Computed values

| Crystal | Symmetry | System | Theory | Cell volume per atom [Å³/atom] | experiment |
|---|---|---|---|---|---|
| TeMoO₆ | #25 | - | SevenNet-l3i5 (machine-learned potential) | 14.3 | - |
| TiVSi₄ | #38 | - | PET-OMat-S (machine-learned potential) | 13.7 | - |
| SiC | P63/mmc | - | DFT (PBEsol) | 8.3 | SiC (R3m): volume = 10.33 Å³/atom (diffraction) |
| GaS | #160 | uniaxial strain ε = +2.4% along [0001] | PET-OMAD-S+D3(BJ) (machine-learned potential) | 20.6 | unstrained GaS (P63/mmc): volume = 21.57 Å³/atom (diffraction) |
| BiSb3Se2Te4 | R3m | - | PBE+D3(BJ) | 30.0 | - |
| Ga2TeSe | P-3m1 | +1% biaxial strain in the (0001) plane | MACE-MPA-0+D3(BJ) (machine-learned potential) | 27.4 | - |
| ordered Sn₀.₅Si₀.₅O₂ | #5 | - | DFT (PBE) | 18.8 | - |
| L12 Pd₃Au | - | - | revPBE | 16.3 | - |
| PbSnO2 | P4mm | +2.4% biaxial strain in the (001) plane | r2SCAN+rVV10 | 18.5 | - |
| MnGa₄ | #229 | +2.4% equibiaxial strain in (001) | DFT (PBEsol) | 17.5 | - |
| NbRu2Al | P4/mmm | +2.4% uniaxial strain along [100] | DFT (PBE) | 14.9 | unstrained NbRu2Al (Fm-3m): volume = 14.43 Å³/atom (diffraction) |
| Ni₄PtGe | #187 | - | r2SCAN meta-GGA | 12.1 | - |